Calculated properties

* Cu4BN2Cl in P4/mmm: DFT (PBEsol) volume 11.8 Å³/atom
* LiBr in P6_3/mmc, (10-10) biaxial strain, ε = -2%: DFT (PBE) lowest optical phonon at the zone centre (negative if imaginary) 74.76 cm⁻¹, mean electronic relative permittivity 3.488; vs experiment: unstrained LiBr (Fm-3m): electronic permittivity = 3.16 (293 K)
* Sc3Ni4Ge2Si2 in Immm: DFT (PBE) volume 14.7 Å³/atom
* Cd4SeTe3 in Pmm2, -3% biaxial strain in the (100) plane: DFT (PBEsol) volume 31.6 Å³/atom
* LaB6 in Pm-3m, at 6 GPa: rSCAN density of states within about 0.2 eV of the Fermi level 0.119 states/eV per atom
* ScTiInC in P-6m2, +5.4% shear strain between [0001] and [11-20]: DFT (PBE) density of states within about 0.2 eV of the Fermi level 0.603 states/eV per atom, energy relative to the unstrained cell 7.877 meV/atom, shear stress 2.568 GPa
* BaMnSb2 in I4/mmm: PET-OMat-S (machine-learned potential) volume 30.5 Å³/atom; vs experiment: volume = 31.22 Å³/atom (diffraction)
* Li2TaNbO6 in R3, +2.25% biaxial strain in the (0001) plane: DFT (PBE) lattice constant a 5.305 Å, lattice constant c 13.80 Å, density 5.684 g/cm³, mean distance to the nearest neighbour 1.960 Å, shortest distance from O to its first shell of neighbours 1.905 Å, longest distance from O to its first shell of neighbours 2.324 Å
* NbNi9Ga2 in P4/mmm, (001) biaxial strain, ε = -2%: DFT (PBEsol) energy relative to the unstrained cell 7.950 meV/atom, mean in-plane stress, positive in tension -5.670 GPa
* CuPt-ordered In2SbAs: DFT (PBE) volume 33.0 Å³/atom
* CoAg3 in Pmm2: DFT (PBEsol) longest distance from Co to its first shell of neighbours 2.804 Å
* Be12Pt in I4/mmm, +0.75% strain applied along the [001] axis: DFT (r2SCAN) volume 8.5 Å³/atom